{"formula": "PbCdS2", "sg": "P3m1", "case": "on the lattice of PbZnS2", "xc": "GGA-PBEsol", "calculated smallest direct gap [eV]": 0.913}
{"formula": "Sr2SnMnO6", "sg": "P4/mmm, no. 123", "xc": "r²SCAN", "remark": "not the ground state", "magnetic moment per atom [μ_B/atom]": 0.31}
{"formula": "Be12Co", "sg": "I4/mmm", "measured": "density = 2.493 g/cm³ (X-ray density), a = 7.237, c = 4.249 Å (ThMn12 type)", "xc": "GGA-PBEsol", "ρ_calc [g/cc]": 2.683, "average nearest-neighbour interatomic distance [angstrom]": 2.116, "lattice constant a [angstrom]": 7.129, "c lattice constant [angstrom]": 4.070, "average distance from the Co site to its 20 nearest neighbors [angstrom]": 2.594}
{"formula": "Na4Rh2HgSi", "sg": "R3m, no. 160", "xc": "optB88-vdW", "formation energy [eV/atom]": -0.08}
{"formula": "GaSe (gallium selenide)", "case": "ultrathin sheet", "xc": "PBE+D3(BJ)", "ionization energy [eV]": 5.89}
{"formula": "NiZnTi2O6", "sg": "R3, no. 146", "case": "uniaxial [1-100] strain of -1%", "xc": "SevenNet-0 (machine-learned potential)", "ΔE vs. the undeformed cell [meV atom⁻¹]": 0.567, "uniaxial stress (tension positive) [GPa]": -1.744}
{"formula": "CdSnO3 (cadmium metastannate)", "sg": "R32, no. 155", "xc": "GGA-PBE", "average electron effective mass [m0]": 0.14}
{"formula": "1T-platinum diselenide", "measured": "volume = 20.18 Å³/atom (diffraction)", "xc": "r2SCAN+rVV10", "remark": "doubtful: it relaxed to a cell whose proportions differ from the given one's by over 8%", "cell volume per atom [Å3/atom]": 21.3}
{"formula": "LuYAl2O6", "sg": "R32, no. 155", "xc": "GGA-PBEsol", "calculated smallest direct gap [eV]": 5.282}
{"formula": "Ga3AlO6", "sg": "R3, no. 146", "case": "uniaxial [1-100] strain of -2.4%", "xc": "GGA-PBEsol", "average strain perpendicular to the loading direction [%]": 0.731}
{"formula": "SnPtSe4", "sg": "P2/m, no. 10", "xc": "rev-vdW-DF2", "cell volume per atom [Å3/atom]": 23.9}
{"formula": "HfTi2V2N5", "sg": "R-3m, no. 166", "case": "uniaxial [0001] strain of +0.8%", "xc": "r²SCAN", "cell volume per atom [Å3/atom]": 9.6}